{"compound": "tetragonal LiOH", "space_group": "#142", "method": "r2SCAN meta-GGA", "harmonic heat capacity per volume at 298 K by r2SCAN [MJ/(m³·K)]": 3.27}
{"compound": "orthorhombic NbO(PO4)", "space_group": "#44", "lab value": "NbO(PO4) (P4/n): volume = 11.97 Å³/atom (diffraction)", "method": "r2SCAN meta-GGA", "volume [Å³/atom]": 12.0}
{"compound": "LiLaGeSe4", "space_group": "Ama2", "method": "r²SCAN+rVV10", "net moment [μB/atom]": 0.00}
{"compound": "tetragonal LaScZn2", "space_group": "#123", "method": "r2SCAN meta-GGA", "density [g/cm³]": 5.90, "energy above competing phases [meV/atom]": 26, "cohesive energy [eV/atom]": 3.07, "states at Fermi level [per eV per atom]": 0.80}
{"compound": "rhombohedral Zr2PCl2", "space_group": "#166", "method": "r²SCAN+rVV10", "energy of formation [eV/atom]": -1.78}
{"compound": "orthorhombic BaMgH4", "space_group": "#63", "method": "a symmetry test for piezoelectricity", "size of the longitudinal piezoelectric coefficient d along c [pC/N]": 0.0, "largest coupling of a longitudinal thickness vibration [%]": 0.0, "largest longitudinal piezoelectric strain coefficient [pC/N]": 0.0, "largest longitudinal piezoelectric stress coefficient [C/m²]": 0.00, "largest transverse coefficient e31,f of a clamped film [C/m²]": 0.00, "largest longitudinal piezoelectric voltage coefficient [mV m/N]": 0}
{"compound": "ilmenite-type ZnSnO3", "method": "r2SCAN meta-GGA", "energy of formation [eV/atom]": -1.72}
{"compound": "SiI2", "space_group": "P21/m", "method": "r²SCAN+rVV10", "net moment [μB/atom]": 0.00}
{"compound": "orthorhombic NbW2B4", "space_group": "#71", "method": "PBEsol with the coupling to phonons", "Sommerfeld coefficient γ [mJ/(mol K²)]": 7.92}
{"compound": "tetragonal Rb2NiCl6", "space_group": "#139", "method": "r²SCAN+rVV10", "energy of formation [eV/atom]": -1.41}
{"compound": "rhombohedral MgTaN2", "space_group": "#166", "method": "r2SCAN meta-GGA", "volume [Å³/atom]": 10.4}
{"compound": "Hf3Ti2Ga3H", "space_group": "P63/mcm", "method": "r2SCAN meta-GGA", "density [g/cm³]": 9.67, "energy above competing phases [meV/atom]": 10, "cohesive energy [eV/atom]": 4.93, "states at Fermi level [per eV per atom]": 0.21}